Calculated properties

When AsS in C2/c (under 1.5 GPa) is calculated with LDA, the computed smallest direct gap is 1.448 eV.
We ran HSE06 on Na3VTe4 in R3m (at 3 GPa) and found that its computed smallest direct gap is 0.677 eV.
When Sr5Bi2OTe in P4/mmm is calculated with HSE06, the computed smallest direct gap is 1.401 eV, the shear modulus (Hill average) is 24.87 GPa, the Young's modulus (Hill average) is 61.39 GPa, the elastic constant C11 is 78.48 GPa, the elastic constant C12 is 20.45 GPa and the elastic constant C13 is 19.34 GPa.
When Zn3In2Se6 in R3 (+1.5% strain applied along the [11-20] axis) is calculated with HSE06, the computed smallest direct gap is 1.885 eV, the hole mass (harmonic mean over directions) is 0.408 m_e, the energy relative to the unstrained cell is 0.972 meV/atom and the uniaxial stress, positive in tension is 0.836 GPa.
We ran PBE0 on ScGa2AlN4 in Pmm2 and found that its computed smallest direct gap is 4.724 eV and its median energy of the optical transitions is 8.861 eV.
When In4Ga2Te3Se3 in P3m1 is calculated with r2SCAN+D3(BJ), the computed smallest direct gap is 0.663 eV.
When C16H22Br6F2N2Sn in P-1 is calculated with r2SCAN+rVV10, the computed smallest direct gap is 2.481 eV. As measured, it has an optical gap of 2.58 eV.
When dolomite CaMgC2O6 in R-3 (+1.6% uniaxial strain along [11-20]) is calculated with HSE06, the computed smallest direct gap is 7.674 eV.
We ran r2SCANh on CuHg2GaTe4 in I-4 and found that its computed smallest direct gap is 0.578 eV.
When B-Ta2O5 in C2/c (-4.5% strain along the [100] axis, no transverse cell relaxation) is calculated with GW (G₀W₀@r2SCAN), the computed smallest direct gap is 5.181 eV. Measurements on unstrained Ta2O5 (Amm2) find a band gap of 4.0 eV (powder, diffuse reflectance).
We ran CAM-B3LYP on stannite Cu2CdGeTe4 (under +4.5% shear between [110] and [001]) and found that its computed smallest direct gap is 2.811 eV.
We ran sX-LDA on Sc3SbIn2F14 in Imm2 (under 5 GPa) and found that its computed smallest direct gap is 4.386 eV.
When Zn2SSe in Cm (-1% uniaxial strain along [100]) is calculated with MS2, the computed smallest direct gap is 2.047 eV.
We ran HSE06+D3 on 1T-HfSe2 (+4.5% strain along the [1-100] axis, no transverse cell relaxation) and found that its computed smallest direct gap is 1.985 eV, its hole mass (harmonic mean over directions) is 0.271 m_e and its uniaxial stress, positive in tension is 4.899 GPa. As measured, unstrained HfSe2 (1T, P-3m1) has a smallest direct gap of 2.02 eV (reflectivity).
We ran HSE06 on RbRhSe2 in R-3m and found that its computed smallest direct gap is 1.801 eV.
When SrPbCl6 in R-3m (lattice parameters set to SrPtCl6 values) is calculated with HSE06+D3 (remark: doubtful: it relaxed to a cell whose proportions differ from the given one's by over 8%), the computed smallest direct gap is 2.319 eV and the hole mass (harmonic mean over directions) is 0.553 m_e.
When Mg2Cd2ZnSe5 in Imm2 is calculated with HSE06, the computed smallest direct gap is 2.434 eV.
When Ag6AsPSe8 in Pm is calculated with HSE06 (remark: doubtful: the cells may differ in a second way, such as a distortion that only some of them made, so their differences needn't come from the stated change), the computed smallest direct gap is 1.196 eV.
When HfRuFeGe in F-43m is calculated with SCAN+rVV10, the computed smallest direct gap is 0.534 eV.
We ran MN15-L on RbBaRhF6 in F-43m and found that its computed smallest direct gap is 2.963 eV.
When C28H32CdO9 in C2 (at 3 GPa) is calculated with r2SCAN+D3(BJ), the computed smallest direct gap is 2.900 eV.
When Ga2Se2Te in I4_1md (+0.75% isotropic strain within the (001) plane) is calculated with evGW0@r2SCAN, the computed smallest direct gap is 3.227 eV.
When C14H14N4O6 in P-1 (under 3 GPa) is calculated with HSE06+D3(BJ), the computed smallest direct gap is 3.548 eV.
When tetragonal BiOBr (under biaxial strain of -4.5% in the (001) plane, other dimensions fixed) is calculated with mTASK, the computed smallest direct gap is 4.569 eV. Measurements on unstrained BiOBr (P4/nmm) find a smallest direct gap of 3.0 eV (293 K, optical absorption).